Within PBEsol, intermetallic Sr2Bi3 in Pnna is found to have a volume per atom of 34.2 Å³ per atom. Measurements on Sr2Bi3 (Pnna) find a volume of 35.03 Å³/atom (diffraction).

Within r2SCAN, a neutral Al-on-Ni antisite in NiCu2Al4 in I4/mmm (28-atom cell, from the pure elements) is found to have an E_form of 2.39 eV.

Within HISS, a neutral hydrogen vacancy in a sheet of H3OBr (35-atom cell) (remark: doubtful) is found to have a CBM depth below vacuum of 5.83 eV.

Within PBEsol, a neutral selenium vacancy (site 2 of 3) in wurtz-stannite AgCd2GaSe4 in Pmn2_1 (32-atom cell, from the pure elements) is found to have an E_form of 2.38 eV.

A neutral molybdenum vacancy in intermetallic HfMoGa6 in P4/mmm (32-atom cell, from the pure elements) was studied in HSE06 (remark: doubtful: it includes the strain energy of another functional's geometry), where its E_form equals 0.27 eV.

Within r2SCAN, a neutral H interstitial in SrSc2TiO6 in Pmn21 (40-atom cell) is found to have a total magnetization of the cell of 1 μB and a largest single-site spin moment (m_max) of 0.633 μB.

A neutral silver vacancy in intermetallic Y4Ag in I4/m (25-atom cell, Ag-rich) was studied in PBEsol, where its E_form equals 1.36 eV.

Within HSE06, a neutral gallium-on-copper antisite defect in copper gallium tin oxide CuGaSn2O6 in R3 (40-atom cell, from the pure elements) (remark: doubtful: it includes the strain energy of another functional's geometry) is found to have an E_form of -0.66 eV.

Sr3SiO(001) surface in Pnma (3.5 Å film) was studied in HSE06, where its calculated bandgap equals 0.44 eV. In experiments on bulk Sr3SiO (Pnma), the band gap is 0.84 eV (powder, diffuse reflectance).

the calcium bismuth oxide CaBi2O6 in P-31m was studied in PBEsol, where its G_VRH equals 40.48 GPa, its Young's modulus (Voigt–Reuss–Hill average) equals 105.0 GPa, its C11 equals 188.7 GPa, its C12 equals 98.54 GPa and its C13 equals 51.87 GPa.

Within LDA, GaAl4P2Sb3 in Cm is found to have a calculated largest spacing between adjacent energy levels near the Fermi level of 0.729 eV and a calculated electronic gap between occupied and empty levels of 0.729 eV.

A (110) film of BaGa2Al4 (about 9 Å thick (on the ordered crystal's own axes), with Ge for the outermost Ga) was studied in optB88-vdW, where its WF equals 4.11 eV.

Within PBEsol+D3(BJ), the (100) facet of aluminum antimonide AlSb in P4_2/mnm (18.7 Å film) is found to have an ionisation energy of 5.00 eV. Measurements on AlSb (phase not stated) find an ionisation energy of 5.22 eV (photothreshold).

Zr substituting for Hf (next to 9 Au and 1 Pd) in Hf2PdAu3 in P4mm (1 in 8) was studied in r²SCAN+SOC, where its density of electronic states g(E) within roughly 0.4 eV on either side of the Fermi level equals 0.281 states/eV per atom.

Within r2SCAN, the titanium gold indium nitride Ti4AuInN2 in P-6m2 is found to have a unit-cell edge length a of 3.060 Å and a lattice parameter c of 13.68 Å.

Within r²SCAN+D3(BJ), Bi2Sb2SeTe5 in P2/m is found to have a mass density of 6.959 g/cm³, a mean nearest-neighbour distance of 3.025 Å, a unit-cell edge length a of 7.431 Å, a lattice parameter b of 4.293 Å, a lattice parameter c of 10.61 Å and a β angle of the conventional unit cell of 103.5 degrees.